Simulation summary

TaCrMn (Imma) by LDA -> DOS near E_F (about ±0.2 eV) 1.487 states/eV per atom, spin polarization around the Fermi energy 9.41 %, largest on-site spin moment 0.615 Bohr magnetons
LiHfRhPb (F-43m) by GGA-PBEsol -> total (electronic + ionic) dielectric constant 30.1
corundum-type V2O3 (R-3c) by HSE12s -> magnetization M 0.80 μB/atom
face-centered cubic Pd by GGA-PBEsol -> total EPC strength λ 0.327, electron MFP at 300 K 7.671 nm
TaCu (Cmcm) by GGA-PBEsol -> DOS near E_F (about ±0.2 eV) 0.682 states/eV per atom, average Fermi velocity 4.026 10⁵ m/s, Voigt–Reuss–Hill shear modulus 59.05 GPa, Young's modulus E in the Hill approximation 160.7 GPa, Drude plasma energy ħω_p averaged over directions 5.034 eV, direction-averaged ρλ 9.398 10⁻¹⁶ Ω m²
ZnTiTeO6 (P312) by GGA-PBEsol -> lowest zone-centre optic mode frequency (negative when imaginary) 61.93 cm-1, average high-frequency dielectric constant 5.308, mean long-wavelength refractive index 2.304, signed birefringence (n_ε − n_ω) -0.365
CsHg2GaSe4 (I222) by HSE06 -> theoretical band-gap energy 2.38 eV
B2CS (I-42d) by GGA-PBEsol (remark: without LO-TO splitting) -> maximum zone-center phonon frequency (no LO-TO splitting) 1021 cm-1
LaPtNiSi (R3m), at the lattice parameters of LaPtNiAl by r²SCAN -> 300 K lattice-scattering resistivity in the basal plane 13.91 μΩ cm, c-axis resistivity due to electron-phonon scattering at 300 K 53.93 μΩ cm, total EPC strength λ 0.400, electron MFP at 300 K 7.332 nm
Fe2NiPd (Cmmm) by r²SCAN -> Poisson's ratio (Voigt–Reuss–Hill average) 0.316, polycrystalline longitudinal elastic wave velocity v_l 5.559 km/s, transverse wave speed c_T in a polycrystalline solid 2.883 km/s, Debye temperature (elastic) 413.6 K
GaAl2PN2 (P3m1) by r²SCAN -> calculated density 3.776 g/cm³, avg. NN distance r_NN 1.991 angstrom, unit cell dimension a 3.326 angstrom, lattice parameter c 8.387 angstrom, mean distance between the nitrogen site and the 4 closest atoms 1.979 angstrom
Si5Ge (P21) by PET-OMat-S (machine-learned potential) -> mean atomic volume 18.8 Å3/atom
Mg3VO4 (P2/c) by mTASK -> largest on-site spin moment 2.734 Bohr magnetons
YAuOSe (Cmme) by GGA-PBEsol -> Debye temperature (elastic) 270.0 K
Y3S2 (R-3m) by PET-OMat-S (machine-learned potential) -> elastic stiffness coefficient c44 43.61 GPa, Poisson's ratio (Voigt–Reuss–Hill average) 0.267, polycrystalline longitudinal elastic wave velocity v_l 5.173 km/s, transverse wave speed c_T in a polycrystalline solid 2.917 km/s, Debye temperature (elastic) 334.6 K
NaRbSeO4 (I-4) by r²SCAN -> theoretical band-gap energy 4.59 eV
wurtzite CdSe, (11-20) plane strained biaxially by -1% by PBEsol on HSE06 bands + SOC -> μ_n (directional avg., T = 300 K) 733.6 cm²/(V s), electron mobility μ_n (avg. in strained plane, T = 300 K) 730.2 cm²/(V s), electron mobility perpendicular to the strained plane at 300 K 740.5 cm²/(V s), hole mobility at 300 K averaged over x, y and z 43.49 cm²/(V s), average μ_h in the strain plane at 300 K 48.29 cm²/(V s), component of the hole mobility tensor normal to the strained plane at 300 K 33.88 cm²/(V s); vs observed: unstrained CdSe (P63mc): electron mobility 650 cm²/(V s) (295 K), hole mobility 50 cm²/(V s) (300 K)
AlAgCu2 (P4mm) by optB86b-vdW -> mean atomic volume 13.8 Å3/atom
Sr4Au4Bi3Sb (P-43m) by r²SCAN (remark: doubtful) -> DOS near E_F (about ±0.4 eV) 0.110 states/eV per atom
ScTiP2 (R-3m) by HSE06 -> mean atomic volume 16.7 Å3/atom
TaAu (Cmme), at 20 GPa by r²SCAN+SOC -> mean atomic volume 16.1 Å3/atom
CaMg7Se8 (F-43m) by HSE06 -> theoretical band-gap energy 3.57 eV
Sn3Si5 (Cm) by revM06 -> theoretical band-gap energy 1.72 eV
GdRh2In (I4/mmm) by HISS -> theoretical band-gap energy 0.00 eV
CaTa2O6 (P4/mmm) by GGA-PBEsol -> compression modulus 212 GPa
BaFeSO (P21/m) by GGA-PBEsol (remark: doubtful: it relaxed to a cell whose proportions differ from the given one's by over 8%) -> transverse wave speed c_T in a polycrystalline solid 2.704 km/s, Debye temperature (elastic) 339.0 K
K2NiF4-type Ba2SnO4, +1% axial strain in the [110] direction by AM05 -> average high-frequency dielectric constant 4.267, mean long-wavelength refractive index 2.066
MgB2GeN4 (I-42m) by GGA-PBEsol (remark: without LO-TO splitting) -> maximum zone-center phonon frequency (no LO-TO splitting) 922 cm-1
Y2Hf3TiIr4 (C222) by GGA-PBEsol -> DOS near E_F (about ±0.4 eV) 0.806 states/eV per atom, Voigt–Reuss–Hill shear modulus 35.05 GPa, Young's modulus E in the Hill approximation 97.59 GPa, ω_max(Γ) of the simulation cell 275.1 cm-1, enthalpy of mixing ΔH_mix from the I4/mmm end members YTi2Ir2 and YHf2Ir2 12.03 meV atom⁻¹, Poisson's ratio (Voigt–Reuss–Hill average) 0.392
ZnTiO3 (P-1) by MACE-MPA-0 (machine-learned potential) -> E_form -2.48 eV atom⁻¹; vs observed: ZnTiO3 (R-3): formation enthalpy -309.1 kcal/mol (298 K)
Mg4Mn4Sn3Ge (I4mm) by SCAN -> magnetization M 1.27 μB/atom
Cs2TiBr4Cl2 (I4/mmm), at the lattice parameters of Rb2TiBr4Cl2 by mTASK -> theoretical band-gap energy 2.47 eV